revPBE gives CoNi7Si4 (space group P-3m1, #164) a V/N of 11.2 Å³/atom.

PET-MAD-S 1.6+D3(BJ) (machine-learned potential) predicts that MgScS2I (space group I-4m2, #119) has a V/N of 26.4 Å³/atom.

PET-OMAD-S (machine-learned potential) gives AgZn3 (space group P-6m2, #187) ((0001) in-plane biaxial strain of +2.4%) a V/N of 15.1 Å³/atom.

DFT (PBEsol) predicts that MnAu2 (space group I4/mmm, #139) ((001) in-plane biaxial strain of -3%) has a V/N of 15.9 Å³/atom.

optB86b-vdW gives GeO2 (space group P41212, #92) (pressurized to 4 GPa) a V/N of 12.4 Å³/atom. Measurements on GeO2 (P42/mnm) at ambient pressure find a volume of 9.26 Å³/atom (diffraction).

DFT (PBEsol) predicts that ordered Mg0.25Zn0.75O (space group P3m1, #156) (pressurized to 12 GPa) has a V/N of 11.0 Å³/atom.

LAK gives cubic SrTiO3 (space group Pm-3m, #221) a V/N of 12.2 Å³/atom. In experiments on SrTiO3 (Pm-3m), the volume is 11.85 Å³/atom (diffraction).

DFT (PBEsol) predicts that MnCoNi6 (space group Pmm2) has a V/N of 10.6 Å³/atom.

vdW-DF-C09 predicts that WHf2SiO8 (space group Pm) (at 3 GPa) has a V/N of 10.9 Å³/atom.

DFT (PBE) gives alpha-NaAlO2 ((0001) in-plane biaxial strain of +2.4%) a V/N of 10.2 Å³/atom.

PET-OMAD-S (machine-learned potential) predicts that FePdAs2Se2 (space group P21, #4) has a V/N of 16.7 Å³/atom.

PBE+D3(BJ) predicts that CdCl2 (space group Ibam, #72) has a V/N of 27.5 Å³/atom. In experiments on CdCl2 (R-3m), the volume is 24.94 Å³/atom (diffraction).